[DFT (PBEsol)] tetragonal Cd₂GeSiP₄ (I4̄), S atom occupying a P lattice site (S(P)), 1-in-20 replacement: theoretical widest gap near the Fermi level = 1.034 eV, theoretical gap between filled and empty levels = 0.000 eV
[SOGGA11-X] orthorhombic Si₂CN₄ (Aea2), Mn atom occupying a Si lattice site (Mn(Si)), 12.5% Mn doping: theoretical widest gap near the Fermi level = 3.776 eV, theoretical gap between filled and empty levels = 3.776 eV, net spin moment of the cell = 3 μB, largest spin moment on one atom = 3.012 μB
[hybrid DFT (HSE06)] orthorhombic SnSiO₄ (Cmmm), Ge atom occupying a Si lattice site (Ge(Si)), 1-in-4 replacement: theoretical widest gap near the Fermi level = 3.885 eV, theoretical gap between filled and empty levels = 3.885 eV
[WC] monoclinic CoLaN₃ (C2/m), Fe atom occupying a Co lattice site (Fe(Co)), 8.33% Fe doping: theoretical widest gap near the Fermi level = 0.317 eV, theoretical gap between filled and empty levels = 0.317 eV
[B3LYP] γ-GaSe (R3m), V substituting for Ga (site 2 of 2), 7.14% V: theoretical widest gap near the Fermi level = 2.239 eV, theoretical gap between filled and empty levels = 2.239 eV, net spin moment of the cell = 2 μB, largest spin moment on one atom = 1.935 μB; vs experiment: undoped GaSe (R3m): band gap = 2.01 eV (295 K, photoluminescence peak)
[DFT (r2SCAN)] KNbO3 (Amm2): theoretical widest gap near the Fermi level = 2.504 eV, theoretical gap between filled and empty levels = 2.504 eV
[DFT (PBEsol)] orthorhombic InHg₂RbTe₄ (I222), neutral vacancy on the Rb sublattice (V(Rb)), simulation box of 32 atoms (remark: doubtful: the moment doesn't fit the electron count, so bands are partly filled on this k-mesh): theoretical widest gap near the Fermi level = 1.086 eV, theoretical gap between filled and empty levels = 0.000 eV
[hybrid DFT (HSE06)] delafossite CuAlO2 (R-3m), Pb substituting for Cu, 11.1% Pb (remark: doubtful: the cells may be in different spin or electronic states, so their differences needn't come from the stated change): theoretical widest gap near the Fermi level = 1.725 eV, net spin moment of the cell = 0.250 μB, largest spin moment on one atom = 0.060 μB
[hybrid DFT (HSE06)] rhombohedral Al₂InBP₄ (R3m): theoretical widest gap near the Fermi level = 0.889 eV, theoretical gap between filled and empty levels = 0.889 eV
[TM] tetragonal PbO (P4/nmm), Ta atom occupying a Pb lattice site (Ta(Pb)), 25% Ta doping: theoretical widest gap near the Fermi level = 0.965 eV, theoretical gap between filled and empty levels = 0.000 eV; vs experiment: undoped PbO (α-PbO litharge, tetragonal, P4/nmm): band gap = 1.92 eV
[hybrid DFT (HSE06)] monoclinic WNiO₄, Al atom occupying a W lattice site (Al(W)), 25% Al doping (remark: not the ground state; doubtful: the cell isn't fully relaxed): theoretical widest gap near the Fermi level = 1.464 eV, theoretical gap between filled and empty levels = 1.464 eV, net spin moment of the cell = 5 μB, largest spin moment on one atom = 1.735 μB; vs experiment: undoped WNiO4 (wolframite, P2/c): band gap = 2.97 eV
[DFT (r2SCAN)] GaAl3As4 (P3m1), neutral Ga-on-As antisite (site 7 of 8), 64-atom cell: theoretical widest gap near the Fermi level = 0.563 eV, theoretical gap between filled and empty levels = 0.000 eV; vs experiment: undoped Ga0.25Al0.75As (alloy, F-43m): band gap = 2.0 eV (300 K, indirect, Schottky barrier photoresponse)
[hybrid DFT (HSE06)] tetragonal GaAg₂ScS₄ (I4̄): theoretical widest gap near the Fermi level = 2.904 eV, theoretical gap between filled and empty levels = 2.904 eV
[hybrid DFT (HSE06)] monoclinic Pd₂SeS₃ (Pc), neutral vacancy on the Pd sublattice (V(Pd)) (site 2 of 2), simulation box of 24 atoms: theoretical widest gap near the Fermi level = 0.599 eV, theoretical gap between filled and empty levels = 0.000 eV
[TASK] rhombohedral Al₂GaSc₂N₅ (R3̄m), neutral vacancy on the Sc sublattice (V(Sc)), simulation box of 40 atoms: theoretical widest gap near the Fermi level = 2.158 eV, theoretical gap between filled and empty levels = 0.000 eV
[HISS] In3GaSb4 (I-42m): theoretical widest gap near the Fermi level = 0.789 eV, theoretical gap between filled and empty levels = 0.789 eV
[hybrid DFT (HSE06)] hexagonal Ga₂S₃ (P6₁), Cd atom occupying a Ga lattice site (Cd(Ga)) (site 2 of 2), 1-in-12 replacement: theoretical widest gap near the Fermi level = 1.590 eV, theoretical gap between filled and empty levels = 1.590 eV, net spin moment of the cell = 1 μB, largest spin moment on one atom = 0.406 μB; vs experiment: undoped Ga2S3 (Cc): band gap = 2.8 eV
[DFT (LDA)] chalcopyrite AlCuSe₂, As atom occupying a Cu lattice site (As(Cu)), 12.5% As doping: theoretical widest gap near the Fermi level = 0.552 eV, theoretical gap between filled and empty levels = 0.552 eV; vs experiment: undoped AlCuSe2 (I-42d): band gap = 2.5 eV (optical absorption and thermoreflectance)
[DD-PBE0] tetragonal PbSr₃Te₄ (P4/mmm): theoretical widest gap near the Fermi level = 1.909 eV, theoretical gap between filled and empty levels = 1.909 eV
[hybrid DFT (HSE06)] triclinic Bi₂Pb₃S₆ (P1̄), neutral vacancy on the S sublattice (V(S)) (site 1 of 7), simulation box of 44 atoms: theoretical widest gap near the Fermi level = 0.796 eV, theoretical gap between filled and empty levels = 0.131 eV
[r²SCAN+D4] Li18Th9As16Se2 (C2/m), middle pair: theoretical widest gap near the Fermi level = 1.344 eV, theoretical gap between filled and empty levels = 0.000 eV
[HSE06+D3(BJ)] Po2Bi2Se (R-3m), neutral Po-on-Se antisite, 35-atom cell: theoretical widest gap near the Fermi level = 0.327 eV, theoretical gap between filled and empty levels = 0.327 eV
[EV93] chalcopyrite InAgS₂: theoretical widest gap near the Fermi level = 1.018 eV, theoretical gap between filled and empty levels = 1.018 eV; vs experiment: band gap = 1.9 eV (chalcopyrite)
[hybrid DFT (HSE06)] La2PbSnO6 (R3), Cl substituting for O (3-fold site), 1 in 24: theoretical widest gap near the Fermi level = 2.354 eV, theoretical gap between filled and empty levels = 0.000 eV